* AgTaO(SeO3)2 (space group Cmcm, no. 63): hybrid DFT (HSE06) computed energy gap 3.70 eV; vs experiment: band gap 3.55 eV (powder, 295 K, diffuse reflectance)
* Sr2Co(PO4)2 (space group P21/c, no. 14): r2SCAN+U elastic constant C44 22.5 GPa, elastic constant C55 31.5 GPa, elastic constant C66 36.2 GPa, elastic constant C15 8.0 GPa, elastic constant C25 10.3 GPa, elastic constant C35 15.1 GPa
* Li2MnAlS4 (space group P2/m, no. 10): DFT (r2SCAN) net magnetic moment μ 0.00 μ_B/atom
* SrBi2Mo4O16 (space group C2/c, no. 15): DFT (r2SCAN) elastic constant C44 22.9 GPa, elastic constant C55 24.0 GPa, elastic constant C66 31.0 GPa, elastic constant C15 -4.5 GPa, elastic constant C25 0.9 GPa, elastic constant C35 12.0 GPa
* Ni6InAs (space group P4/mmm, no. 123): DFT (r2SCAN) G 74.2 GPa, elastic modulus 197 GPa, transverse contraction ratio 0.33, crystallographic density Dx 9.49 g/cm^3, modulus of hydrostatic compression 191 GPa, universal elastic anisotropy index 0.56
* Sr2SnGeTe5 (space group Cmc21): hybrid DFT (HSE06) computed energy gap 0.00 eV
* MgSc2TaN4 (space group P2/m, no. 10): DFT (r2SCAN) ωp 4.77 eV, Fermi velocity vF (rms) 7.87 ×10⁵ m/s, interconnect figure of merit ρλ 17.5 ×10⁻¹⁶ Ω m², ħω_p,min 4.28 eV, ħω_p (max) 5.45 eV, resistivity × MFP along the best axis 13.9 ×10⁻¹⁶ Ω m²
* CrGeON (space group Pmc21, no. 26): DFT (r2SCAN) average Bader volume of Cr 17.2 Å³, average Bader volume of Ge 8.2 Å³, average Bader volume of O 15.1 Å³, average Bader volume of N 13.8 Å³
* MgPdAuIn (space group F-43m, no. 216): DFT (r2SCAN) unscreened intraband plasma energy 8.03 eV, energy of the lowest-lying plasmon 11.14 eV, localised surface plasmon Q factor (−ε1/ε2) for 633 nm light 1.3, solar absorptance at zero transmittance 25 %, T_lum (film thickness 10 nm) 45 %, average interband ε₂ between 800 and 2500 nm 16
* AgRh2S4 (space group Fd-3m): DFT (r2SCAN) (remark: metallic, and in good metals electrons carry most of the heat) bulk/shear modulus ratio 6.24, P-wave velocity VP 4.78 km s⁻¹, transverse sound velocity 1.74 km s⁻¹, average sound velocity 1.97 km s⁻¹, Debye temperature (ΘD) 223 K, minimal lattice thermal conductivity (k_min) 0.66 W/mK
* La4Y3ScSe8 (space group R-3m, no. 166): r2SCAN+rVV10 cell volume per atom 25.3 Å³ per atom
* Pd3SbP (space group P21/c): DFT (r2SCAN) ωp 2.48 eV, Fermi velocity vF (rms) 3.52 ×10⁵ m/s, interconnect figure of merit ρλ 30.7 ×10⁻¹⁶ Ω m², ħω_p,min 2.21 eV, ħω_p (max) 2.65 eV, resistivity × MFP along the best axis 27.5 ×10⁻¹⁶ Ω m²
* TlCuHgBr4 (space group P21/m, no. 11): r2SCAN+rVV10 main component Vzz of the EFG tensor at Tl 6.76 ×10²¹ V/m², asymmetry parameter η of the Tl EFG tensor 0.56, main component Vzz of the EFG tensor at Cu 6.71 ×10²¹ V/m², asymmetry parameter η of the Cu EFG tensor 0.33, magnitude of e²qQ/h at the Cu site 35.7 MHz, highest ν_NQR(Cu) 18.2 MHz
* ZrNbMn4 (space group R3m): DFT (r2SCAN) (remark: metallic, and in good metals electrons carry most of the heat) bulk/shear modulus ratio 0.97, P-wave velocity VP 5.39 km s⁻¹, transverse sound velocity 3.55 km s⁻¹, average sound velocity 3.88 km s⁻¹, Debye temperature (ΘD) 461 K, minimal lattice thermal conductivity (k_min) 1.1 W/mK
* Zn2InGa2 (space group I4/mmm, no. 139): DFT (r2SCAN) compression modulus 60 GPa
* Ca2Pd6ZnB (space group R-3m): DFT (r2SCAN) elastic constant C11 170 GPa, elastic constant C12 69.2 GPa, elastic constant C13 86.3 GPa, elastic constant C33 137 GPa, elastic constant C44 43.6 GPa, elastic constant C14 -17.5 GPa